{"compound": "NbW2Mo3", "space_group": "Amm2", "method": "BEEF-vdW", "volume [Å³ per atom]": 16}
{"compound": "Hf2SnSSe5", "space_group": "Cm", "system": "[010] axis strained uniaxially by +1%", "method": "r2SCAN+D3(BJ)", "volume [Å³ per atom]": 26}
{"compound": "Ir5Ru3", "space_group": "P4/mmm", "method": "PBEsol", "volume [Å³ per atom]": 14}
{"compound": "MgLa2SnO6", "space_group": "R-3", "system": "+0.8% uniaxial strain along [0001]", "method": "PET-OMAD-S+D3(BJ) (machine-learned potential)", "volume [Å³ per atom]": 13}
{"compound": "Ba5In", "space_group": "P4/mmm", "system": "-2.4% (100) biaxial strain", "method": "r2SCAN+SOC", "volume [Å³ per atom]": 55}
{"compound": "Cs2FeF5", "space_group": "P4/mmm", "method": "HISS", "volume [Å³ per atom]": 22}
{"compound": "RbFeO6Cl", "space_group": "P312", "method": "MACE-MPA-0 (machine-learned potential)", "volume [Å³ per atom]": 16}
{"compound": "SiGa", "space_group": "Amm2", "method": "HSE06", "volume [Å³ per atom]": 17}
{"compound": "Nb2B3", "space_group": "Imm2", "method": "HSE06", "volume [Å³ per atom]": 11}
{"compound": "SrCaPt2Ga", "space_group": "Imm2", "system": "-1% (010) biaxial strain", "method": "HSE06", "volume [Å³ per atom]": 22}
{"compound": "Co4Ni4AsP3", "space_group": "I4mm", "method": "vdW-DF2", "volume [Å³ per atom]": 13}
{"compound": "Ti2S2SeTe", "space_group": "P3m1", "method": "r2SCAN+rVV10", "volume [Å³ per atom]": 22}
{"compound": "AgCd2GaS4", "space_group": "I-42m", "method": "r2SCAN", "volume [Å³ per atom]": 23, "experimental value": "AgCd2GaS4 (Pmn21): volume = 23.30 Å³/atom (293 K, diffraction)"}
{"compound": "CdZrGeO5", "space_group": "C2/c", "method": "HISS", "volume [Å³ per atom]": 14}
{"compound": "Cd2ZnSSe2", "space_group": "Imm2", "method": "AM05", "volume [Å³ per atom]": 25}
{"compound": "Al2SSe2", "space_group": "Cc", "system": "+1% biaxial strain in the (010) plane", "method": "LDA", "volume [Å³ per atom]": 23}
{"compound": "K2NaNbO8", "space_group": "I-42m", "method": "AM05", "volume [Å³ per atom]": 14}
{"compound": "Zn4SSe2Te", "space_group": "I-42m", "system": "[001] axis strained uniaxially by -1%", "method": "r2SCAN0+SOC", "volume [Å³ per atom]": 23}
{"compound": "Li9NTe3", "space_group": "Pm-3m", "method": "AM05", "volume [Å³ per atom]": 17}
{"compound": "GaVO4", "space_group": "I-4", "method": "HSE06", "remark": "doubtful: two programs disagree under PBEsol", "volume [Å³ per atom]": 21}
{"compound": "Ga2AlPAs2", "space_group": "I-4m2", "system": "under an applied pressure of 0.5 GPa", "method": "r2SCAN", "volume [Å³ per atom]": 22}
{"compound": "Be3ZnS2Se2", "space_group": "R3m", "system": "-1.5% (0001) biaxial strain", "method": "PET-OMAD-S (machine-learned potential)", "volume [Å³ per atom]": 16}
{"compound": "ZrSnPt3Se10", "space_group": "P3m1", "system": "under an applied pressure of 6 GPa", "method": "r2SCAN+D3(BJ)", "volume [Å³ per atom]": 20}
{"compound": "TiMo3C2P2", "space_group": "P3m1", "method": "r2SCAN", "volume [Å³ per atom]": 13}